{"formula": "In3Al3N4As2", "sg": "P3m1", "case": "neutral Al interstitial, 36-atom cell", "xc": "DFT-r2SCAN", "near-Fermi-level density of states (DOS, window half-width ≈ 0.4 eV) [states/eV per atom]": 0.078}
{"formula": "Ir2O8RuTi", "sg": "Cmm2", "case": "neutral Ti_Ir center (site 2 of 2), pure-element reservoirs, 24-atom supercell", "xc": "DFT-PBE", "energy of formation [eV]": -6.41}
{"formula": "Ba3Fe2O9Ti", "sg": "P-3m1", "case": "neutral Vac_O center (site 2 of 3), 30-atom simulation cell", "xc": "LAK", "remark": "doubtful: the moment doesn't fit the electron count, so bands are partly filled on this k-mesh", "total spin moment ms of the cell [μB]": 17.82, "max. atomic spin moment ms [μB]": 4.136}
{"formula": "ordered Ga0.5Al1.5O3", "sg": "R3", "case": "neutral Vac_Al center (site 1 of 3), pure-element reservoirs, 40-atom supercell", "xc": "SevenNet-0 (machine-learned potential)", "energy of formation [eV]": 11.36}
{"formula": "rocksalt AlAs (001) surface", "case": "d_slab = 8.0 Å", "xc": "PBE+D3(BJ)", "work function φ [eV]": 4.79}
{"formula": "CuSn4", "sg": "Ccce", "xc": "DFT-PBE", "Debye temperature derived from elastic moduli [K]": 166.2}
{"formula": "GeSi3Sn2 (100) surface", "sg": "I-4m2", "case": "H-capped slab of thickness 6.2 Å", "xc": "PW91", "electron affinity [eV]": 3.52}
{"formula": "Si2CGe", "sg": "R3m", "case": "neutral C-on-Si antisite (next to 1 C), 28-atom cell", "xc": "DFT-r2SCAN", "average outward relaxation of the first-neighbor shell around the defect [Å]": -0.306, "maximum atomic displacement in the host lattice [Å]": 0.315}
{"formula": "Rh", "case": "slab cut parallel to the (110) plane, ~8 Å thick, outermost Rh replaced by Ni", "xc": "rev-vdW-DF2", "near-Fermi-level density of states (DOS, window half-width ≈ 0.2 eV) [states/eV per atom]": 1.732, "degree of spin polarisation around EF [%]": -7.71, "max. atomic spin moment ms [μB]": 0.640}
{"formula": "AuGa2", "sg": "Fm-3m", "xc": "DFT-PBEsol", "near-Fermi-level density of states (DOS, window half-width ≈ 0.2 eV) [states/eV per atom]": 0.308, "Fermi velocity averaged over the Fermi surface [10⁵ m/s]": 11.17}
{"formula": "InAlTe2", "sg": "P-6m2", "xc": "PBE+D3(BJ)", "cell volume per atom [A^3/atom]": 32.6}
{"formula": "Sc2TaNbO8", "sg": "P2", "xc": "DFT-r2SCAN", "formation energy [eV per atom]": -3.43}
{"formula": "CdNaSb", "sg": "Pnma", "case": "neutral Cd_Na center, pure-element reservoirs, 24-atom supercell", "xc": "MACE-MPA-0+D3(BJ) (machine-learned potential)", "energy of formation [eV]": 1.34}
{"formula": "alpha-Co (0001) surface", "case": "d_slab = 14.1 Å", "xc": "PW91", "remark": "doubtful: it includes the strain energy of another functional's geometry", "surface energy γ [J m-2]": 2.11, "expt.": "Co (β (HCP), P63/mmc): mean surface energy = 2.1 J/m²"}
{"formula": "ordered Ga0.4Al0.6P", "sg": "Cm", "case": "Zn_Ga center, 1 out of 6", "xc": "PBEsol+D3(BJ)", "remark": "doubtful: it includes the strain energy of another functional's geometry", "ΔE_sub [eV]": 1.11}
{"formula": "TiVO4", "sg": "Cmmm", "xc": "AM05", "near-Fermi-level density of states (DOS, window half-width ≈ 0.4 eV) [states/eV per atom]": 0.440, "degree of spin polarisation around EF [%]": 88.40, "max. atomic spin moment ms [μB]": 0.928}
{"formula": "InN3ScY (110) surface", "sg": "I4mm", "case": "d_slab = 7.0 Å", "xc": "DFT-r2SCAN", "surface energy γ [J m-2]": 1.03}
{"formula": "AlCu", "sg": "P-6m2", "xc": "r²SCAN+D4", "remark": "doubtful: it includes the strain energy of another functional's geometry", "formation energy [eV per atom]": -0.14, "expt.": "AlCu (C2/m): formation enthalpy = -9.5 kcal/mol (298 K)"}
{"formula": "Li2MnO2", "sg": "P-3m1", "case": "(0001) surface, 5.2 Å film", "xc": "DFT-PBEsol", "max. atomic spin moment ms [μB]": 4.120}
{"formula": "InPt4Sb (010) surface", "sg": "C2/m", "case": "d_slab = 5.9 Å", "xc": "DFT-PBEsol", "near-Fermi-level density of states (DOS, window half-width ≈ 0.2 eV) [states/eV per atom]": 0.626}
{"formula": "In3AlGa2Se6", "case": "sheet", "xc": "PET-MAD-S 1.6 (machine-learned potential)", "E_mix (reference: InGaSe2 and InAlSe2 sheets of the same type) [meV atom⁻¹]": -2.675}
{"formula": "AlBN2", "sg": "Pmc21", "case": "(010) surface, 5.0 Å film", "xc": "PET-OMat-S (machine-learned potential)", "surface energy γ [J m-2]": 1.51}
{"formula": "ordered Hf0.5Zr0.5O2", "sg": "Cmmm", "case": "neutral Vac_Hf center, pure-element reservoirs, 24-atom supercell", "xc": "PET-OMat-S (machine-learned potential)", "energy of formation [eV]": 16.99}
{"formula": "AsSbSnZn", "sg": "R3m", "xc": "PW91", "remark": "doubtful", "near-Fermi-level density of states (DOS, window half-width ≈ 0.2 eV) [states/eV per atom]": 0.037}
{"formula": "Al6Cu3Pt", "sg": "P3m1", "case": "neutral Al_Cu center (site 2 of 3), pure-element reservoirs, 30-atom supercell", "xc": "optB88-vdW", "remark": "doubtful: it includes the strain energy of another functional's geometry", "energy of formation [eV]": 1.52}
{"formula": "InGaSe2", "sg": "P4/mmm", "case": "(110) surface, 11.3 Å film", "xc": "DFT-PBE", "remark": "doubtful: it includes the strain energy of another functional's geometry", "surface energy γ [J m-2]": 0.11}
{"formula": "vacancy-ordered double perovskite Rb2TeCl6", "sg": "Fm-3m", "case": "(111) surface, 6.1 Å film", "xc": "DFT-r2SCAN", "computed bandgap energy [eV]": 2.96, "expt.": "bulk Rb2TeCl6 (Fm-3m): optical gap = 2.38 eV (300 K, diffuse reflectance)"}
{"formula": "TiNbCo4", "sg": "F-43m", "case": "Ni substituting for Co, 1 in 16", "xc": "DFT-PBE", "near-Fermi-level density of states (DOS, window half-width ≈ 0.4 eV) [states/eV per atom]": 1.375}
{"formula": "anti-rutile NTi2", "xc": "rVV10", "near-Fermi-level density of states (DOS, window half-width ≈ 0.2 eV) [states/eV per atom]": 0.498}
{"formula": "MnP-type TeZr (100) surface", "case": "d_slab = 14.8 Å", "xc": "optB88-vdW", "computed bandgap energy [eV]": 0.00}
{"formula": "AlHf2ORbS5", "sg": "Cm", "case": "neutral Rb_i center, pure-element reservoirs, 30-atom supercell", "xc": "PET-OMat-S (machine-learned potential)", "energy of formation [eV]": -2.07}
{"formula": "CNb2O (10-10) surface", "sg": "R-3m", "case": "d_slab = 5.5 Å", "xc": "DFT-PBE", "near-Fermi-level density of states (DOS, window half-width ≈ 0.2 eV) [states/eV per atom]": 0.496}